Calculated properties

Calculations on BMgN3Sr2 (space group P4/mmm, no. 123) with MACE-MPA-0 (machine-learned potential) yield a shear modulus (Hill average) of 25.30 GPa, a Young's modulus (Hill average) of 68.83 GPa, an elastic constant C11 of 150.9 GPa, an elastic constant C12 of 34.52 GPa, an elastic constant C13 of 67.77 GPa and an elastic constant C33 of 99.20 GPa.
With HSE12, we obtain for B3CMo6 (space group Amm2, no. 38) a density of states within about 0.2 eV of the Fermi level of 0.353 states/eV per atom.
Calculations on Ni5Re (space group Cmmm, no. 65) with HSE (remark: without LO-TO splitting) yield a highest zone-center phonon of 282 cm⁻¹.
With PBE0, we obtain for In4GaAsSb4 (space group Imm2) (at 4.5 GPa) a computed smallest direct gap of 1.169 eV.
Calculations on AsCu6N (space group Fm-3m, no. 225) with GGA-PBEsol (remark: doubtful) yield a hole mass (harmonic mean over directions) of 0.306 m_e.
Calculations on Ga2AlN2P (space group Imm2) (+2.4% biaxial strain in the (001) plane) with r2SCAN0 yield a computed smallest direct gap of 2.268 eV.
Calculations on GaInSTe2 (space group Cc, no. 9) (-1% biaxial strain parallel to (001)) with GGA-PBEsol yield an energy relative to the unstrained cell of 1.143 meV/atom and a mean in-plane stress, positive in tension of -0.627 GPa.
Calculations on Ag3Au5V2 (space group Amm2, no. 38) with GGA-PBEsol (remark: doubtful) yield a volume of 16.2 Å³ per atom.
With GGA-PBEsol, we obtain for CeCoGe3 (space group I4mm) (+1% uniaxial strain along [100]) a density of states within about 0.2 eV of the Fermi level of 1.283 states/eV per atom, an energy relative to the unstrained cell of 0.876 meV/atom and a uniaxial stress, positive in tension of 1.599 GPa.
Calculations on CrB-type niobium monoboride (+4.5% biaxial strain parallel to (010)) with r²SCAN yield a density of states within about 0.2 eV of the Fermi level of 0.225 states/eV per atom, a mean Fermi velocity of 5.376 10⁵ m/s, an energy relative to the unstrained cell of 82.76 meV/atom and a mean in-plane stress, positive in tension of 23.89 GPa.
Calculations on CoGe2Ir (space group Pmc2_1, no. 26) with r2SCAN+rVV10 yield a formation energy of -0.21 eV per atom.
Calculations on As2CaMn2 (space group P2_1/m, no. 11) with MS0 (remark: doubtful: it includes the strain energy of another functional's geometry) yield a formation energy of -0.49 eV per atom.
With HSE03, we obtain for CMoN2Nb3 (space group Immm, no. 71) a computed band gap of 0.00 eV.
Calculations on BiLa2Sb (space group P4/mmm, no. 123) with PET-OMat-S (machine-learned potential) yield a bulk modulus of 48 GPa.
Calculations on AlB2-type ScB2 (space group P6/mmm) with r²SCAN yield a formation energy of -0.92 eV per atom. When ScB2 (P6/mmm) is measured, the formation enthalpy is -307 kJ/mol, or -1.06 eV/atom (298 K, solute-solvent drop calorimetry).
Calculations on AlAsGa3P3 (space group Amm2, no. 38) with HSE yield a lattice constant a of 3.904 Å, a lattice constant b of 7.809 Å, a lattice constant c of 11.04 Å, a density of 3.986 g/cm³ and a mean distance to the nearest neighbour of 2.377 Å.